{"compound": "CsHO", "space_group": "Cmc2₁, #36", "system": "in the unit cell of RbHO", "method": "HSE", "theoretical Eg (direct) [eV]": 5.411}
{"compound": "Si₃C", "space_group": "P31m, #157", "method": "r²SCAN", "average volume per atom [Å^3/atom]": 14.7}
{"compound": "RuSrTeO₆", "space_group": "P312, #149", "system": "at 10 GPa", "method": "GGA-PBEsol", "lowest ω_opt(Γ) (< 0 if imaginary) [cm-1]": 121.2}
{"compound": "Cu2GeTe3", "space_group": "P31m", "method": "revTPSS", "remark": "doubtful: it includes the strain energy of another functional's geometry", "formation enthalpy [eV/atom]": 0.06, "expt.": "Cu2GeTe3 (phase not stated): formation enthalpy = -0.159 eV/atom (298 K, EMF)"}
{"compound": "Al₂CaB₂O₇", "space_group": "R32, #155", "system": "at 8 GPa", "method": "MACE-MPA-0 (machine-learned potential)", "average volume per atom [Å^3/atom]": 12.6}
{"compound": "3R-copper gallium oxide", "method": "PET-OMat-S (machine-learned potential)", "remark": "without LO-TO splitting", "highest-frequency Γ mode without LO–TO splitting [cm-1]": 676, "expt.": "highest zone-centre phonon = 729 cm⁻¹ (rhombohedral delafossite, Raman spectroscopy)"}
{"compound": "Mo₂YLaB₂N₂", "space_group": "P4mm, #99", "method": "r²SCAN", "ρ [g/cc]": 6.995, "mean NN distance [Å]": 1.948, "unit cell dimension a [Å]": 3.645, "cell length c [Å]": 8.388, "mean distance d_avg of the 4 nearest atoms from the Mo site [Å]": 2.436}
{"compound": "Cd2Zn4SOTe4", "space_group": "C2", "method": "LDA", "remark": "doubtful: it includes the strain energy of another functional's geometry", "formation enthalpy [eV/atom]": -0.51}
{"compound": "Tl₂GeCl₅Br", "space_group": "I4mm, #107", "method": "LAK", "remark": "doubtful: it includes the strain energy of another functional's geometry", "formation enthalpy [eV/atom]": -1.19}
{"compound": "LaNaTe₂", "space_group": "R3̄m, #166", "method": "GGA-PBEsol", "formation enthalpy [eV/atom]": -1.36}
{"compound": "Al₆PAs₄Sb", "space_group": "P3m1, #156", "method": "GGA-PBEsol", "polycrystalline transverse sound velocity [km s⁻¹]": 3.176, "ΘD (elastic) [K]": 368.3}
{"compound": "TiSnF₆", "space_group": "Fm3̄m, #225", "method": "PET-MAD-S 1.6 (machine-learned potential)", "Voigt–Reuss–Hill shear modulus [GPa]": 13.02, "polycrystalline Young's modulus (Hill) [GPa]": 35.85, "single-crystal elastic constant C11 [GPa]": 113.2, "single-crystal elastic constant C12 [GPa]": 15.89, "single-crystal elastic constant C44 [GPa]": 3.00, "Poisson's ratio (Hill)": 0.376}